Calculated properties

AgLi2LaP2 (P-3m1), +3% uniaxial strain along [0001]
functional: GW (G₀W₀@r²SCAN)
theoretical direct gap Eg,dir: 0.675 eV

AuRbSeTe2 (C2/c)
functional: hybrid DFT (HSE06)
theoretical direct gap Eg,dir: 1.285 eV

Hg5Mg2S7 (R3m), shear strain of +4.5% between the [0001] and [1-100] directions
functional: DFT (r2SCAN)
theoretical direct gap Eg,dir: 0.416 eV

AsBaLi2P (I4mm)
functional: SOGGA11-X
theoretical direct gap Eg,dir: 2.554 eV

BeZn2S2Te (P3m1)
functional: hybrid DFT (HSE06)
theoretical direct gap Eg,dir: 1.462 eV

MgRbSb (P4/nmm)
functional: DD-PBE0
theoretical direct gap Eg,dir: 1.893 eV

zinc blende gallium(III) nitride, +3% [111] uniaxial strain, lateral dimensions fixed
functional: DD-PBE0
theoretical direct gap Eg,dir: 2.660 eV
observed: unstrained GaN (zincblende, F-43m): band gap = 3.3 eV (0 K, direct)

ZnSe (zinc(II) selenide)
functional: rMGGAC
theoretical direct gap Eg,dir: 2.703 eV
observed: band gap = 2.67 eV (cubic, 300 K)

K2O6OsSr (Fm-3m)
functional: DD-r²SCANH
theoretical direct gap Eg,dir: 2.983 eV

B3P2Sb (P3m1), (0001)-plane biaxial strain: +1.5%
functional: AM05
theoretical direct gap Eg,dir: 1.392 eV

InN7Sc6 (R-3)
functional: DFT-PBEsol
theoretical direct gap Eg,dir: 1.470 eV

Sr2GeO4 (P21/m)
functional: RS-DDH
theoretical direct gap Eg,dir: 6.739 eV

Br3CsPd (C2/m), (100)-plane biaxial strain: +3%
functional: M06-SX
theoretical direct gap Eg,dir: 3.161 eV

K2NaP (Fm-3m)
functional: HSEsol
theoretical direct gap Eg,dir: 0.941 eV

B1 lead(II) telluride, +1.2% [111] uniaxial strain
functional: DFT-PBEsol
theoretical direct gap Eg,dir: 0.644 eV
observed: unstrained PbTe (rocksalt, Fm-3m): smallest direct gap = 0.32 eV (300 K, direct)

Ta2O5 (tantalum(V) oxide) (Cmmm), shear strain of +4.5% between the [001] and [100] directions
functional: hybrid DFT (HSE06)
theoretical direct gap Eg,dir: 4.215 eV
observed: unstrained Ta2O5 (Amm2): band gap = 4.0 eV (powder, diffuse reflectance)

AsCl5Rb2 (I4mm), constrained to the Rb2AsBr5 lattice
functional: hybrid DFT (HSE06)
theoretical direct gap Eg,dir: 4.411 eV

F6NaRhSr (P312)
functional: AM05
theoretical direct gap Eg,dir: 1.987 eV

AuI4Li2Na (I-42m), constrained to the NaLi2AgI4 lattice
functional: hybrid DFT (HSE06)
theoretical direct gap Eg,dir: 3.456 eV

BeGeNa2SSe3 (P1)
functional: GLLB-SC
theoretical direct gap Eg,dir: 3.875 eV

ordered Mg0.25Zn0.75O (P-4m2)
functional: DFT-PBEsol
theoretical direct gap Eg,dir: 1.145 eV
observed: Mg0.25Zn0.75O (alloy, P63mc): band gap = 3.83 eV (film, optical absorption)

CaPbO3 (R-3), on the lattice of CaSnO3
functional: PBE0
theoretical direct gap Eg,dir: 4.413 eV

LiO (dilithium peroxide) (P4_2/mnm), under 10 GPa
functional: hybrid DFT (HSE06)
theoretical direct gap Eg,dir: 5.976 eV
observed: LiO (P63/mmc) at ambient pressure: optical gap = 3.0 eV (powder, 295 K, UV/Vis diffuse reflectance)

vacancy-ordered double perovskite cesium hexabromozirconate
functional: DD-r²SCANH+SOC
theoretical direct gap Eg,dir: 5.281 eV
observed: Cs2ZrBr6 (Fm-3m): optical gap = 3.76 eV (nanostructure, UV-visible absorption onset)